Calculated properties

PBEsol run on LaRuFeP2 (I-4m2) finished: density of states N(E) averaged over approximately EF ± 0.4 eV = 0.602 states/eV per atom
r2SCAN run on Ti₄Nb₃WCu₄ (No. 107) finished: ρ_calc = 8.263 g cm⁻³, average nearest-neighbor distance ⟨dNN⟩ = 2.666 Å, cell length a = 4.518 Å, c lattice constant = 17.89 Å, mean W–neighbor distance (14 nearest neighbors) = 2.941 Å, mean Nb–neighbor distance (14 nearest neighbors) = 2.951 Å
PBEsol+D3 run on Ga₆AlSb₇ (No. 1), neutral vacant gallium site (Va_Ga) (site 4 of 6), pure-element reservoirs, 28-atom supercell (remark: doubtful: it includes the strain energy of another functional's geometry) finished: E_f = 2.21 eV
HISS run on Ti₆Ga₂O (No. 225), (111) slab, d_slab = 4.6 Å finished: vacuum work function = 4.75 eV
HSE06 run on Na₂PdH₄ (No. 139) finished: computed bandgap = 3.47 eV
HSE06 run on Y₂NiZn (No. 123), (110) slab, d_slab = 9.7 Å finished: vacuum work function = 3.22 eV
r2SCAN+D3(BJ) run on TiPt2Se3Te3 (P3m1), neutral Pt vacancy (next to 3 Se and 3 Te), 36-atom cell (remark: doubtful: the cell, or its vacuum, may be too small for this result) finished: mean radial displacement of the defect's first coordination shell (positive outward) = 0.126 Å, displacement d_max of the most displaced host atom = 0.487 Å
MEAM (force field) run on elemental manganese (No. 63) finished: V/N = 12.5 A^3/atom [experimental value: Mn (I-43m): volume = 12.21 Å³/atom (298 K, diffraction)]
mBEEF run on Rb₂K₄SbBi (No. 187), barium substitutional on rubidium (Ba_Rb) (next to 3 Bi and 6 K), 1-in-6 replacement (remark: doubtful: it includes the strain energy of another functional's geometry) finished: substitution energy E_sub = -0.54 eV
r2SCAN run on D022 VPt₃ finished: magnetization M = 0.25 μB per atom [experimental value: saturation moment per atom = 0.025 μB (4.2 K, high-field magnetization to 150 kOe)]
PET-OMat-S (machine-learned potential) run on Y6Rh5Pd (Cmmm), neutral Rh vacancy (site 2 of 3), 36-atom cell, from the pure elements finished: E_f = 1.61 eV
MACE-MPA-0 (machine-learned potential) run on K2MgSnS4 (I-42m) finished: bulk modulus = 26 GPa
PBEsol+DMFT run on Ta₂NbAsP₂ (No. 38) finished: largest screened d-shell local moment in the paramagnetic phase = 0.058 μB, largest equal-time local magnetic moment of any d shell = 1.715 μB, mass enhancement factor = 1.030
HSE06 run on YCrPt₆ (No. 123), gold substitutional on platinum (Au_Pt) (next to 8 Pt and 4 Y), 1-in-24 replacement finished: density of states N(E) averaged over approximately EF ± 0.4 eV = 0.503 states/eV per atom, spin polarization near the Fermi level = 27.40 %, total spin moment ms of the cell = 9.327 μB, largest on-site spin moment = 3.493 μB
r2SCAN run on BaEuH₂Cl₂ (No. 74) finished: magnetization M = 1.17 μB per atom
LDA run on dicesium selenide, thin film exposing the (010) face, around 10 Å in thickness finished: electron affinity χ = 1.30 eV
r2SCAN run on NbIrNiZn (No. 119), cobalt substitutional on nickel (Co_Ni), 1-in-8 replacement finished: cell length a = 3.903 Å, c lattice constant = 7.299 Å, mean dopant–neighbour distance over the 12 closest atoms = 2.694 Å, atomic volume change ΔΩ/Ω0 = -0.109 %
HSE06 run on Ni₃Bi₂Te₂ (No. 12), (001) slab, d_slab = 11.5 Å finished: computed bandgap = 0.00 eV
DD-r2SCANH run on LaOH (No. 166), neutral lithium interstitial (Liᵢ), 24-atom host supercell finished: computed largest energy gap near the Fermi level = 3.057 eV, computed energy gap between occupied and unoccupied states = 1.376 eV, total spin moment ms of the cell = 1 μB, largest on-site spin moment = 0.029 μB
r2SCAN run on anticotunnite dilithium sulfide, neutral vacant lithium site (Va_Li) (4-fold site), 48-atom host supercell finished: computed largest energy gap near the Fermi level = 4.574 eV, computed energy gap between occupied and unoccupied states = 0.000 eV
HSE06 run on Nb₅Cr (No. 65), neutral vacant chromium site (Va_Cr), supercell size: 24 atoms, chemical potential limit: Cr-rich (remark: doubtful: it includes the strain energy of another functional's geometry) finished: E_f = 1.23 eV
PBEsol run on Cd₃Se₂Te (No. 44), (010) slab, d_slab = 13.2 Å finished: surface energy = 0.34 J m⁻²
r2SCAN run on InAl₇As₇Sb (No. 8), neutral vacant arsenic site (Va_As) (site 7 of 7), pure-element reservoirs, 48-atom supercell (remark: doubtful) finished: E_f = 4.55 eV
HSE06+D3(BJ) run on NbPt₃S₈ (No. 164) finished: computed bandgap = 0.00 eV